Computed values

YSb$_{2}$ (P6/mmm) by DFT (PBEsol) → V/N 26.1 Å³ per atom
ordered Ta$_{0.5}$Nb$_{0.5}$N (C2), under uniaxial strain of -2.4% in the [100] direction by PET-OMat-S (machine-learned potential) → ΔE vs. the undeformed cell 10.69 meV atom⁻¹, uniaxial tensile stress (negative in compression) -13.27 GPa
D022 TiAl3 (I4/mmm) by DFT (PBE) → D(E) averaged from about 0.2 eV below to about 0.2 eV above E$_{F}$ 0.432 states/eV per atom, average band velocity magnitude at E$_{F}$ 4.639 10⁵ m/s
B8N7As (Fmm2) by rev-vdW-DF2 → D$_{calc}$ 2.696 g/cm3, mean distance to the closest neighbouring atom 1.497 Å, unit-cell parameter a 5.267 Å, b-axis length 13.30 Å, unit cell dimension c 9.122 Å, avg. NN distance at the As site (3 neighbors) 1.744 Å
Hf2W2C3 (R-3m), +1% uniaxial strain along [0001] by DFT (PBE) → unit-cell parameter a 3.159 Å, unit cell dimension c 31.24 Å, D$_{calc}$ 14.03 g/cm3, mean distance to the closest neighbouring atom 2.198 Å, minimum distance from W to its nearest neighbors 2.168 Å, largest W–ligand distance in the first coordination shell 2.263 Å
Mn3Ir2Al3 (P-6m2), +2% uniaxial strain along [0001] by SevenNet-0 (machine-learned potential) → ΔE vs. the undeformed cell 3.610 meV atom⁻¹, uniaxial tensile stress (negative in compression) 3.678 GPa
AgCuSn$_{2}$ (P$\bar{3}$m1) by SevenNet-0 (machine-learned potential) → B$_{0}$ 63 GPa
ordered Si$_{0.5}$Ge$_{2.5}$N$_{4}$ (Pm) by DFT (PBEsol) → V/N 12.3 Å³ per atom
BN (boron nitride), sheet, biaxially strained in plane by +3% by rev-vdW-DF2 → lowest zone-center optical phonon frequency (negative if imaginary) 808.6 cm-1
AgLiClBr (P3m1), +2% biaxial strain in the (10-10) plane by DFT (PBE) (remark: without LO-TO splitting) → maximum zone-center phonon frequency (no LO-TO splitting) 265 cm-1
InAlSe$_{3}$ (P6$_{3}$/mmc) by DFT (PBE) → V/N 25.1 Å³ per atom
FeNiB$_{2}$ (Pmc2$_{1}$) by DFT (PBE) → calculated energy band gap 0.00 eV
ScBN2 (P4/mmm), at 6 GPa by SevenNet-0 (machine-learned potential) → Hill-averaged shear modulus G$_{H}$ 70.89 GPa, aggregate Young's modulus Y (VRH) 190.2 GPa, elastic constant C$_{11}$ 315.5 GPa, elastic constant C$_{12}$ 107.2 GPa, elastic constant C$_{13}$ 162.3 GPa, elastic constant C$_{33}$ 310.3 GPa
PtAg$_{3}$ (Pm$\bar{3}$m) by DFT (PBE) → average band velocity magnitude at E$_{F}$ 8.425 10⁵ m/s, Hill-averaged shear modulus G$_{H}$ 34.21 GPa, aggregate Young's modulus Y (VRH) 93.62 GPa, elastic constant C$_{11}$ 138.4 GPa, elastic constant C$_{12}$ 108.4 GPa, elastic constant C$_{44}$ 58.86 GPa
CoAgAlAs (Pm) by PET-OMat-S (machine-learned potential) → V/N 15.7 Å³ per atom
WNbSe2Te2 (P-6m2) by r2SCAN+D3(BJ) → D(E) averaged from about 0.2 eV below to about 0.2 eV above E$_{F}$ 0.693 states/eV per atom
CaZnO$_{2}$ (R$\bar{3}$m), ordered R$\bar{3}$m structure with 25% unlike-atom pairs by r2SCAN meta-GGA → calculated energy band gap 2.85 eV
LiZrNbAg (Pmm2) by DFT-LDA → V/N 17.0 Å³ per atom
chalcopyrite-type CuPN$_{2}$ by PET-MAD-S 1.6 (machine-learned potential) → E$_{form}$ -0.29 eV atom⁻¹
HgTe (mercury telluride) (F$\bar{4}$3m) by DFT (PBE) → V/N 36.7 Å³ per atom [lab value: volume = 33.85 Å³/atom (diffraction)]
15R-zinc sulfide (R3m) by DFT (PBE) → V/N 20.2 Å³ per atom [lab value: volume = 19.85 Å³/atom (15-layer polytype, diffraction)]
Y3AlO6 (R3) by AM05 → calculated energy band gap 4.65 eV
2H-WSe2 (P63/mmc), -3.6% biaxial strain in the (0001) plane by PBE+D3(BJ) → V/N 18.7 Å³ per atom [lab value: unstrained WSe2 (P63/mmc): volume = 20.26 Å³/atom (diffraction)]
CuAlSiSe$_{4}$ (I$\bar{4}$), (001) in-plane biaxial strain of +3%, no out-of-plane cell relaxation by B3LYP → calculated E$_{g}$ (direct) 2.886 eV